First-principles data

AgBiSbCl (space group R3m), at 1 GPa by DFT (PBE) (remark: doubtful) => electron effective mass m* 0.11 mₑ
In2B3N5 (space group #42), pressure: 1.5 GPa by DFT-LDA => theoretical band gap 1.6 eV
PbSrTi2O6 (space group #225) by MACE-MPA-0 (machine-learned potential) => ΔH_f -2.9 eV atom⁻¹
ScAlO3 (space group C2/m) by DFT (PBEsol) => ΔH_f -3.4 eV atom⁻¹
ordered Ga0.75Al0.25As (space group #25), biaxially strained by -2% in the (100) plane by MS2 => harmonic mean of the directional hole effective masses 0.179 mₑ
tetragonal Bi2Pd, uniaxial [110] strain of -1.2% by DFT-LDA (remark: without LO-TO splitting) => highest Γ-point phonon frequency 112 cm⁻¹
NaTi2O3 (space group #164), uniaxial [11-20] strain of -1.2% by DFT (PBE) => lattice constant a 3.058 angstrom, cell length c 7.826 angstrom, crystal density 4.404 g/cm3, mean nearest-neighbor separation 2.142 angstrom, d_min(Ti–first shell) 2.092 angstrom, maximum first-shell bond length around titanium 2.108 angstrom
PrDy2CrS6 (space group #36) by DFT (PBE) => lattice constant a 10.71 angstrom, b lattice parameter 13.35 angstrom, cell length c 6.643 angstrom
Mn2GeB (space group #31) by DFT (PBEsol) => ΔH_f -0.1 eV atom⁻¹
Pb2WTeO8 (space group #82), in the unit cell of Ba2WTeO8 by HSE06@PBE => theoretical minimum direct energy gap 4.193 eV
NaBa4Bi3O (space group #140) by MACE-MPA-0 (machine-learned potential) => volume 37 Å^3/atom
TiLi2Al (space group Fm-3m) by DFT (PBEsol) => min. optical phonon freq. at Γ (imag. as negative) 240.6 cm⁻¹
ordered W0.5Mo0.5O3 (space group #11), +3% (001) biaxial strain, out-of-plane dimension fixed by rev-vdW-DF2 => harmonic mean of the directional hole effective masses 1.905 mₑ, energy difference ΔE with respect to the unstrained lattice 19.65 meV/atom, mean in-plane stress σ_∥ (positive = tensile) 7.774 GPa
Ca2LuTaO6 (space group #123) by DFT (PBE) => min. optical phonon freq. at Γ (imag. as negative) -206.1 cm⁻¹
Na2TaNbO6 (space group R3) by DFT (PBEsol) => electron effective mass m* 0.61 mₑ
fcc elemental silver, pressure: 5 GPa by GFN1-xTB (tight binding) => volume 18 Å^3/atom; vs lab value: Ag (Fm-3m) at ambient pressure: volume 17.06 Å³/atom (diffraction)